First-principles data

Compound, Symmetry, Case, observed, Theory, Remark, Result
TiSn2GeS4Se4, "C2, #5", -, -, PET-OMAD-S (machine-learned potential), -, arithmetic mean of the Voigt and Reuss shear moduli 9.82 GPa; modulus of elasticity (Hill average) 24.27 GPa; νH 0.236; aggregate compressional wave velocity VP 2.623 km s⁻¹; isotropic aggregate VS 1.542 km s⁻¹; Debye characteristic temperature from elastic data 169.9 K
Hf4S5Te3, "Pm, #6", "+3% uniaxial strain along [010], other dimensions held", -, PBE+D3(BJ), doubtful, density of states within about 0.4 eV of the Fermi energy 0.108 states/eV per atom
NbTi3O8 (niobium titanium oxide), "Pmm2, #25", -2.4% biaxial strain in the (010) plane, -, r²SCAN, -, longest Ti bond length in the first coordination shell 2.031 Å; εzz (z normal to the (010) plane) 2.787 %
Hf2TiMoC4 (hafnium titanium molybdenum carbide), "C2/m, #12", -1.5% uniaxial strain along [010], -, r²SCAN, -, atomic volume 11.2 Å³/atom
MnHfO3 (manganese hafnium oxide), "R3c, #161", +0.75% biaxial strain in the (0001) plane, -, GGA-PBE, -, εzz (z normal to the (0001) plane) -0.771 %
perovskite-type NbRbO3, "Amm2, #38", +2.4% uniaxial strain along [001], "unstrained NbRbO3 (Amm2): volume = 13.63 Å³/atom (300 K, diffraction)", GGA-PBEsol, -, atomic volume 13.7 Å³/atom
Y4InN5 (yttrium indium nitride), "R-3m, #166", -, -, GGA-PBEsol, -, calculated bandgap energy 0.64 eV
ZrTi3S8 (zirconium titanium sulfide), "C222, #21", -, -, r²SCAN, -, density of states within about 0.4 eV of the Fermi energy 0.129 states/eV per atom
Zn2HfSnO6 (zinc hafnium tin oxide), "R3, #146", -, -, GGA-PBE, -, conduction-band effective mass 0.28 m_e
Sr2ZnTeO6, C2/m, -, -, SevenNet-0+D3(BJ) (machine-learned potential), -, lowest optical-branch frequency at the BZ center (negative for an imaginary mode) 57.83 1/cm
GaAl2P3, Cc, -, -, GGA-PBE, -, minimum first-shell coordination distance d_min of Ga 2.387 Å; longest Ga bond length in the first coordination shell 2.390 Å
TiWAlC (titanium tungsten aluminum carbide), "P-6m2, #187", P-6m2 order with 33% unlike pairs, -, LDA, -, calculated bandgap energy 0.00 eV